[DFT-PBEsol] ordered HfW0.5Mo1.5N3 (space group P3m1, #156), at 4.5 GPa: volume = 10 Å³ per atom
[PW91] CuAu-ordered Ga2AsP (space group P-4m2), -4.5% biaxial strain in the (001) plane: hole mass (harmonic mean over directions) = 0.138 m_e, energy relative to the unstrained cell = 37.55 meV/atom, mean in-plane stress, positive in tension = -6.380 GPa
[DFT (LDA)] Li2FeCoO4 (space group P2/m, #10): computed band gap = 0.0 eV
[DFT-PBE] CaMg9Co2 (space group P6/mmm, #191): volume = 23 Å³ per atom
[HSE06@PBE] ordered Al0.75Ga0.25N (space group Pm-3m, #221), at 16 GPa: computed smallest direct gap = 3.781 eV; vs observed: Al0.75Ga0.25N (alloy, P63mc): band gap = 5.2 eV (film, doped, 295 K, photoluminescence)
[PET-OMat-S (machine-learned potential)] ordered Si0.5Ge0.2Sn0.3 (space group Cm, #8), +3% biaxial strain in the (001) plane, other dimensions held: energy relative to the unstrained cell = 18.08 meV/atom, mean in-plane stress, positive in tension = 3.581 GPa
[DFT-PBE] TiRuNiAl (space group P4mm, #99): volume = 14 Å³ per atom
[LAK] In2AlP2Sb (space group Imm2, #44), -2% biaxial strain in the (001) plane: computed smallest direct gap = 1.065 eV